When Mn6ZrGe6 [P6/mmm] (moments aligned in the same direction) is calculated with HISS, the density of states within about 0.4 eV of the Fermi level is 0.323 states/eV per atom and the largest spin moment on one atom is 2.925 μB. Experiment gives Mn6ZrGe6 (P6/mmm) an ordered moment of 2.15 μB (for Mn, 2 K, neutron powder diffraction).